With DFT-PBEsol, we obtain for Lu$_{2}$TaNbO$_{8}$ [Immm] a volume of 12.7 Å³ per atom. With SevenNet-0 (machine-learned potential), we obtain for TaW$_{2}$Mo [P2/m] (+2% [010] uniaxial strain) a volume of 16.7 Å³ per atom. Calculations on CuZnSn$_{2}$O$_{6}$ [R3] with DFT-PBE yield a volume of 11.8 Å³ per atom. With SevenNet-l3i5 (machine-learned potential), we obtain for LaZn$_{2}$ [Imma] a volume of 22.8 Å³ per atom. In the lab, it shows a volume of 23.00 Å³/atom (diffraction).